β-Y2Si2O7 (C2/m) | GGA-PBEsol | volume 13 Å³ per atom; vs experiment: volume = 12.91 Å³/atom (100 K, diffraction)
YFeO3 (P63/mmc), no spin | r²SCAN | volume 12 Å³ per atom; vs experiment: YFeO3 (Pnma): volume = 11.19 Å³/atom (diffraction)